DFT results

With r²SCAN+SOC, we obtain for CdGeSiSrZn in C2, No. 5 (remark: doubtful: the cell and its end members may not have kept one structure) an energy relative to the composition-weighted average of SrZn2GeSi and SrCd2GeSi in their I4mm forms of 27.45 meV atom⁻¹.

Calculations on MgLaNO in P4/mmm with PBEsol yield a lowest zone-center optical phonon frequency (negative if imaginary) of -233.2 1/cm.

With PBEsol, we obtain for Hf3Sn2Zr in P-4m2, No. 115 ((001)-plane biaxial strain: -0.5%) (remark: without LO-TO splitting) a maximum zone-center phonon frequency (no LO-TO splitting) of 232 1/cm.

With r2SCAN, we obtain for Ge2MgS2Se in I4/mmm, No. 139 an average electron effective mass of 0.16 m_0.

Calculations on MgScTi in P4/nmm with r²SCAN+rVV10 yield an average volume per atom of 21.0 A^3/atom.

With r2SCAN, we obtain for Al3Ga in Cmmm, No. 65 an electrical resistivity at 300 K of 3.7 μΩ cm.

Calculations on Pb4S2SeTe in I-4m2, No. 119 (under 1 GPa pressure) with HSE06 yield an average volume per atom of 28.9 A^3/atom.

With r2SCAN, we obtain for K2ScSbTe4 in P2/m a static k value of 24.7.

Calculations on Se6Sn2Ti in C2/m, No. 12 with optB88-vdW yield a DOS within ~0.2 eV of EF of 0.240 states/eV per atom.

Calculations on NiO in R-3m, No. 166 (-1% uniaxial strain parallel to [1-100]) with HSE06 (remark: doubtful: the k-points may have missed a band edge, or a crossing of bands) yield a calculated band gap Eg of 4.58 eV. Measurements on unstrained NiO (R-3m) find a band gap of 4.0 eV (powder, O K-edge x-ray emission and absorption).

Calculations on F6ScW in Fm-3m, No. 225 with vdW-DF-cx yield a DOS within ~0.2 eV of EF of 1.373 states/eV per atom.

With PET-MAD-S 1.6 (machine-learned potential), we obtain for Au3In in Pm-3m, No. 221 (remark: without LO-TO splitting) a maximum zone-center phonon frequency (no LO-TO splitting) of 127 1/cm.

With vdW-DF-cx, we obtain for InSiTe3 in P-31m, No. 162 a formation energy per atom of -0.21 eV/atom.

With MACE-MPA-0 (machine-learned potential), we obtain for CGe3Si6 in Cm, No. 8 a K0 of 77 GPa.

With r²SCAN+rVV10, we obtain for SnTe6Ti2 in C2/m, No. 12 a formation energy per atom of -0.58 eV/atom.

With r²SCAN0, we obtain for MgS3Zn2 in I-4m2, No. 119 ([001]–[110] shear strain: +1.5%) a calculated Eg (direct) of 4.625 eV.

With r2SCAN, we obtain for InAl4AsSb4 in R3m a formation energy per atom of -0.31 eV/atom.

With HSE06, we obtain for CoNiPt2 in P4/mmm, No. 123 (remark: doubtful: the run may have ended in a false, metastable or unconverged electronic or spin state) a magnetic moment of 1.09 μ_B/atom.

Calculations on BIn2P3 in I-4m2, No. 119 ((001)-plane biaxial strain: -1.2%) with rev-vdW-DF2 yield a strain energy per atom of 2.262 meV atom⁻¹ and a mean in-plane stress (negative in compression) of -1.480 GPa.

Calculations on Br2ClIn in P1, No. 1 with r²SCAN+rVV10 yield an average volume per atom of 29.5 A^3/atom.

Calculations on AlInN4Sc2 in P4mm, No. 99 with GW (G0W0 from r²SCAN) yield a calculated Eg (direct) of 1.660 eV.

With PBEsol, we obtain for KRhSe2 in R3m, No. 160 an average volume per atom of 22.5 A^3/atom.

Calculations on MoO6Zn3 in R-3, No. 148 with r2SCAN yield a formation energy per atom of -1.72 eV/atom.

Calculations on ZB InP ([001]–[110] shear strain: +1.8%) with HSE06 yield a calculated Eg (direct) of 1.305 eV, a strain energy per atom of 1.222 meV atom⁻¹ and a shear stress σs of 0.847 GPa. When unstrained InP (zinc blende, F-43m) is measured, the band gap is 1.34 eV (300 K).